DFT results

Formula & Symmetry & measured & Method & Average volume per atom [Å^3/atom] \\
\hline
hcp rhenium & P6_3/mmc & volume = 14.71 Å³/atom (diffraction) & RPBE & 15 \\
α-Mg3Bi2 & P-3m1 & - & RPBE & 30 \\
B1 rubidium iodide & - & volume = 49.21 Å³/atom (diffraction) & PET-MAD (a learned potential that was trained on r2SCAN), at its own relaxed structure and not DFT's & 51 \\
C40 niobium disilicide & - & volume = 14.60 Å³/atom (diffraction) & r2SCAN+D3 & 14 \\
CsCl-type thallium iodide & - & volume = 36.99 Å³/atom (diffraction) & MS2 & 37 \\
NaH3Se2O6 (sodium trihydrogen selenite) & P2_1/c & - & revPBE+D3 & 12 \\
2H-tungsten diselenide & - & volume = 20.15 Å³/atom (diffraction) & PBEsol & 20 \\
cesium copper iodide (CsCu2I3) & Cmcm & volume = 34.94 Å³/atom (diffraction) & r2SCAN+rVV10 & 34 \\
LiAl(PO4)(OH) & P-1 & volume = 8.90 Å³/atom (diffraction) & HSE06 & 9 \\
wurtzite zinc oxide & P6_3mc & volume = 11.90 Å³/atom (293 K, diffraction) & vdW-DF2 & 13 \\
potassium silver indium selenide (K2AgIn3Se6) & C2/c & volume = 29.69 Å³/atom (293 K, diffraction) & optB86b-vdW & 30 \\
cubic Laves phase HfV2 & - & volume = 16.87 Å³/atom (diffraction) & vdW-DF-cx & 16 \\
Ba2V2Te2O11 & P2_1/m & volume = 16.18 Å³/atom (293 K, diffraction) & r2SCAN+D3 & 16 \\
Na & Im-3m & volume = 37.71 Å³/atom (5 K, diffraction) & r²SCAN & 38 \\
reedmergnerite (NaSi3BO8) & - & volume = 11.33 Å³/atom (diffraction) & BEEF-vdW & 12 \\
rocksalt nickel oxide & - & volume = 9.12 Å³/atom (diffraction) & rVV10 & 9 \\